Computed values

| Compound | Space group | System | Functional | Remark | Result | experiment |
|---|---|---|---|---|---|---|
| La₄YN₅ | I4, tetragonal | - | HSE06+SOC | - | undoped Seebeck coefficient with scattering by density of states (600 K) -750 μV/K; undoped Seebeck coefficient with scattering by density of states (900 K) -533 μV/K | - |
| RuVSe₄ | P1, triclinic | - | r2SCAN+rVV10 | - | plasma frequency 0.90 eV; rms Fermi velocity 2.07 ×10⁵ m/s; resistivity times mean free path 132 ×10⁻¹⁶ Ω m²; lowest plasma frequency 0.74 eV; highest plasma frequency 1.04 eV; resistivity times mean free path along best axis 102 ×10⁻¹⁶ Ω m² | - |
| La6CoIrSn2 | C2/m | - | r²SCAN | - | quadrupole coupling size (Ir) 287 MHz; highest NQR line (Ir) 144 MHz | - |
| CsPbTa₆Cl₁₈ | P3̄1c, trigonal | - | r²SCAN | - | nearest neighbours (Ta–Cl) 2.44 Å; nearest neighbours (Pb–Cl) 2.93 Å; nearest neighbours (Cs–Cl) 3.69 Å | - |
| Hf₄VIn₃ | P4/mmm, tetragonal | - | r2SCAN+SOC | - | magnetic anisotropy constant 1.70 MJ/m³; magnetic anisotropy energy 1.8 meV per magnetic atom | - |
| MgS | R3m, rhombohedral | n-type carriers | HSE06+SOC | - | Seebeck coefficient at 300 K (doping 1e+18 per cm³) -326 μV/K; Seebeck coefficient at 300 K (doping 1e+19 per cm³) -145 μV/K; Seebeck coefficient at 300 K (doping 1e+20 per cm³) -36 μV/K | - |
| In₃GaO₆ | Ia3̄, cubic | interstitial gallium (Gaᵢ), in the growth regime where the defect forms most readily | r2SCAN with HSE06 band edges | further charges may be stable | formation energy with Fermi level in mid gap -0.50 eV | - |
| CsMnSbCl₆ | P312, trigonal | - | r2SCAN+SOC | - | orbital moments (spins along c, Mn) 0.005 μB; orbital moments (spins along [1 −1 0], Mn) 0.005 μB | - |
| Y₅Au₂Te₂ | Cmce, orthorhombic | 197Au Mössbauer spectrum | r2SCAN+rVV10 | - | quadrupole splitting (Au) 0.94 mm/s; field gradient Vzz (Au) 8.81 ×10²¹ V/m²; field gradient's asymmetry (Au) 0.18 | - |
| I4₁/amd HfSiO₄(110) on Fdd2 Ba₃P₄(100) | - | - | r2SCAN+rVV10 | - | work of separation 0.68 J/m²; interface dipole 1.77 eV | - |
| R3m BaTiO3(11-20) on P41212 MgAs4(100) | - | - | r2SCAN+rVV10 with HSE06 band edges | - | valence offset (film less substrate) -2.67 eV; conduction offset (film less substrate) -0.41 eV | - |
| TaRuPdPt | Pmmm, orthorhombic | - | r²SCAN | - | field gradient Vzz (Pt) 8.27 ×10²¹ V/m²; field gradient's asymmetry (Pt) 0.24 | - |
| BaNi₂S₄ | P2₁/m, monoclinic | - | HSE06+SOC | - | undoped Seebeck coefficient (best conducting, 900 K) -452 μV/K; undoped Seebeck coefficient (second, 900 K) -395 μV/K; undoped Seebeck coefficient (third, 900 K) 139 μV/K | - |
| CoNi₂ | C2/m, monoclinic | - | r2SCAN+SOC | - | orbital moments (spins along [0.82 0 1], Co) 0.073 μB | - |
| Ac₃Ni₂GaO₉ | P3̄m1, trigonal | - | r²SCAN | - | spin wave stiffness 562 meV Å²; exchange stiffness 2.5 pJ/m | - |
| Mo₅Pt₄ | I4/mmm, tetragonal | - | r²SCAN | - | field gradient Vzz (Pt) 1.87 ×10²¹ V/m²; field gradient's asymmetry (Pt) 0.27 | - |
| P4₂/mnm TiO₂(101)/P4₂/m La₂Pd₂O₅(110) heterointerface | - | - | r2SCAN+rVV10 with HSE06 band edges | - | valence offset (film less substrate) -0.94 eV; conduction offset (film less substrate) -0.42 eV | - |
| Fm-3m ScN(100) on F-43m SiC(110) | - | - | r2SCAN+rVV10 with dielectric-dependent hybrid r2SCAN band edges | this method missed its lab check | valence offset (film less substrate) 0.66 eV | - |
| Sc₈PtAg₂ | C2/m, monoclinic | - | r²SCAN | - | field gradient Vzz (Pt) -11.6 ×10²¹ V/m²; field gradient's asymmetry (Pt) 0.56 | - |
| Ti2Mn3Ru | P63/mmc | - | r2SCAN+SOC | - | orbital moments (spins along a, Mn) 0.008 μB; orbital moments (spins along a, Ru) -0.013 μB; orbital moments (spins along c, Mn) 0.006 μB; orbital moments (spins along c, Ru) -0.006 μB | - |
| orthorhombic-I ZrO2 | Pbca | Hf on Zr's site, in the growth that favours it most | r2SCAN with HSE06 band edges | further charges may be stable | formation energy with Fermi level in mid gap 0.05 eV | - |
| Sc₂OsTl | P4/mmm, tetragonal | - | r²SCAN | - | field gradient Vzz (Os) 20.8 ×10²¹ V/m²; field gradient's asymmetry (Os) 0.00 | - |
| R32 Ni₃S₂(101̄1) on P6̄2m CaAgP(101̄0) | - | - | r2SCAN+rVV10 | - | shortest distance across 2.24 Å; interface dipole 1.21 eV | - |
| La2GaN3 | C2/c | holes | HSE06+SOC | - | highest power factor over relaxation time (300 K) 12 ×10¹⁰ W/(m K² s); highest power factor over relaxation time (600 K) 28 ×10¹⁰ W/(m K² s); highest power factor over relaxation time (900 K) 36 ×10¹⁰ W/(m K² s) | - |
| CsAuSiSe3 | C2/m | - | r2SCAN+rVV10 | - | field gradient Vzz (Au) -52.3 ×10²¹ V/m²; field gradient's asymmetry (Au) 0.06 | - |
| Ba(NO3)Cl | Pnma | La on Ba's site | r2SCAN with HSE06 band edges | - | classical barrier to nonradiative capture (hole capture at charge 0) 0.41 eV | - |
| TiMnRhSi | F4̄3m, cubic | - | r²SCAN | - | electron polaron mass 0.75 m_e | - |
| MgTiIrPt | I-4m2 | - | r²SCAN | - | field gradient Vzz (Ir) 8.70 ×10²¹ V/m²; field gradient's asymmetry (Ir) 0.00; quadrupole coupling size (Ir) 172 MHz; highest NQR line (Ir) 85.8 MHz | - |
| KAg₂SbS₄ | I4̄2m, tetragonal | lattice parameters and atomic positions from r2SCAN+rVV10 | G₀W₀@r2SCAN, plus r2SCAN's shift by spin-orbit coupling | - | calculated least direct gap 2.47 eV | - |
| CrTiO₃ | P1, triclinic | - | r2SCAN+U | - | rms displacement along one axis at 0 K (Cr) 0.036 Å; rms displacement along one axis at 0 K (Ti) 0.038 Å; rms displacement along one axis at 0 K (O) 0.051 Å | - |
| Rh(001) on SiO2(111) (α-cristobalite structure) | - | - | r2SCAN+rVV10 | this method failed a lab check: a work of adhesion's change between two substrates | work of separation 0.35 J/m²; work of adhesion (at most twice the metal's surface energy) 0.35 J/m²; contact angle 152 degrees | - |
| SrTiO₃ | R3̄c, rhombohedral | - | GW (G₀W₀@r2SCAN) | - | calculated least direct gap 3.52 eV; calculated band gap with spin-orbit coupling 3.50 eV; calculated least direct gap with spin-orbit coupling 3.50 eV | SrTiO3 (Pm-3m): smallest direct gap = 3.85 eV (spectroscopic ellipsometry at room temperature); SrTiO3 (cubic perovskite, Pm-3m): band gap = 3.1 eV |